1. monoclinic MgHg₅S₅Se in Cm: PET-OMAD-S (machine-learned potential) bulk modulus 56 GPa
2. tetragonal CsCoO₂ in P4/nmm: LDA+U (remark: not the ground state; doubtful: it relaxed to a cell whose proportions differ from the given one's by over 8%) hole effective mass (harmonic mean over directions) 1.537 m0, largest atomic spin magnetic moment 2.976 Bohr magnetons; vs observed: CsCoO2 (Cmce): ordered moment = 2.628 μB (for Co, 300 K, neutron powder diffraction)
3. rhombohedral KInC₂O₆ in R3̄: GGA-PBEsol (remark: doubtful) hole effective mass (harmonic mean over directions) 3.395 m0
4. trigonal ScZr₂N₃ in P3̄m1: vdW-DF3-opt2 computed band gap 0.0 eV
5. orthorhombic CsRbHgGeSe₄ in I222: GGA-PBEsol conduction-band effective mass 0.45 m0
6. hexagonal KZnAs in P6₃/mmc: HSE unit-cell parameter a 4.239 angstrom, c-axis lattice parameter 10.35 angstrom, mass per unit volume 3.699 g/cm³, ⟨dNN⟩ 2.819 angstrom; vs observed: a = 4.23, c = 10.234 Å (diffraction)
7. TaCo2B4 in Immm: SCAN+rVV10 (remark: doubtful: it includes the strain energy of another functional's geometry) ΔHf -0.5 eV atom⁻¹
8. orthorhombic GeCu₂O₄ in Fddd: HISS volume 11 Å^3/atom
9. hexagonal HfTe₂ in P6₃mc: rVV10 volume 32 Å^3/atom
10. monoclinic Hf₂TiVN₂ in Pm: GGA-PBEsol DOS within ~0.2 eV of EF 0.465 states/eV per atom, Voigt–Reuss–Hill shear modulus 116.6 GPa, Hill-averaged Young's modulus 295.4 GPa, Drude plasma energy ħω_p averaged over directions 2.876 eV, orientationally averaged ρλ figure of merit 19.13 10⁻¹⁶ Ω m², Voigt-Reuss-Hill Poisson ratio ν_VRH 0.266
11. monoclinic SrInClBr₂ in P2₁/m, +2.4% biaxial strain in the (001) plane, other dimensions held: r²SCAN strain energy 4.232 meV per atom, mean in-plane stress σ∥ (positive = tensile) 0.776 GPa
12. tetragonal Nb₂VC₃ in P4/mmm: HSE (remark: doubtful: it includes the strain energy of another functional's geometry) ΔHf -0.6 eV atom⁻¹